- monoclinic Sr₂Mg(BO₃)₂ (space group No. 12): r2SCAN volume 11.3 Å³ per atom; vs measured: volume 11.35 Å³/atom (113 K, diffraction)
- hexagonal strontium sulphate (space group No. 180): PBEsol thermal pressure coefficient at room temperature (PBEsol) 1.31 MPa/K
- tetragonal NBT (space group No. 99): r²SCAN+rVV10 density 6.06 g/cm^3, decomposition energy (negative if stable) 57 meV atom⁻¹, cohesive energy (E_coh) 5.72 eV per atom; vs measured: Na0.5Bi0.5TiO3 (alloy, rhombohedral perovskite, R3c): density 6.01 g/cm³ (ceramic, X-ray density, powder XRD Rietveld)
- monoclinic MnNi₃CuGa (space group No. 5): r2SCAN density 8.64 g/cm^3, decomposition energy (negative if stable) 115 meV atom⁻¹, cohesive energy (E_coh) 4.15 eV per atom, electronic density of states at the Fermi level N(E_F) 0.66 per eV per atom
- K2MnOF4 (space group P4/mmm): r²SCANh calculated energy band gap 2.97 eV
- cubic LuCu₃Mn₄O₁₂ (space group No. 204): r2SCAN volume 9.4 Å³ per atom
- trigonal CaAlTeI₂ (space group No. 156), no spin: r²SCAN+rVV10 formation enthalpy -1.26 eV per atom
- monoclinic Fe₂AuF₃ (space group No. 5), double counting: following, kelvin: 600: PBEsol+DMFT at 600 K, paramagnetic energy gap from paramagnetic DMFT 2.0 eV, DMFT long-time local moment along one axis in the paramagnetic state, maximum over sites 3.9 μ_B, largest single-axis instantaneous local moment from dynamical mean-field theory 3.89 μ_B
- Na2PdO3 (space group C2/m): HSE06 calculated direct band gap 3.00 eV
- Rb2MgSnSe4 (space group I-42m): r²SCAN+rVV10 magnetic moment per atom 0.00 μ_B/atom
- Ti5Sn2S12 (space group P2/m): r²SCAN+rVV10 magnetic moment per atom 0.00 μ_B/atom
- jadeite (NaAlSi₂O₆): PBE bulk modulus K 123 GPa; vs measured: bulk modulus 126 GPa (jadeite, adiabatic)
- triclinic TlFe₂O₅ (space group No. 2), element: Fe: r²SCAN, calibrated ⁵⁷Fe Mössbauer isomer shift δ 0.27 mm/s
- Li3TcO5 (space group Cc): r2SCAN density 3.28 g/cm^3, decomposition energy (negative if stable) 43 meV atom⁻¹, cohesive energy (E_coh) 4.68 eV per atom
- tetragonal NaRu₂Ge₂ (space group No. 139): r2SCAN volume 17.6 Å³ per atom
- hexagonal PrOs₃B₂ (space group No. 191): PBE volume 13.9 Å³ per atom
- cubic Os₂TiGa (space group No. 225): r2SCAN G 123.5 GPa, modulus of elasticity 321 GPa
- tetragonal Ba₂TcO₄ (space group No. 139): r²SCAN linear response spin-wave bandwidth (linear response) 177 meV, Curie-Weiss temperature from linear response -834 K, spin-wave speed c from linear-response exchange parameters 78.3 km s⁻¹
- tetragonal Sm₂Rh₂CdH₂ (space group No. 127): r2SCAN density 8.88 g/cm^3, electronic density of states at the Fermi level N(E_F) 0.446 per eV per atom
- KZn4SbAs2 (space group P4/mmm): r2SCAN volume 23.2 Å³ per atom
- hexagonal YRu₂ (space group No. 194): r2SCAN density 9.14 g/cm^3, decomposition energy (negative if stable) -123 meV atom⁻¹, cohesive energy (E_coh) 5.89 eV per atom
- monoclinic Sr₃CaN₂I₂ (space group No. 8): r2SCAN bulk modulus K 47 GPa
- tetragonal IrVO₄ (space group No. 113): PBE density 8.17 g/cm^3, decomposition energy (negative if stable) 68 meV atom⁻¹, cohesive energy (E_coh) 5.78 eV per atom, electronic density of states at the Fermi level N(E_F) 0.07 per eV per atom
- monoclinic arsenic(III) telluride (space group No. 5): rev-vdW-DF2 volume 29.9 Å³ per atom; vs measured: As2Te3 (C2/m): volume 28.35 Å³/atom (300 K, diffraction)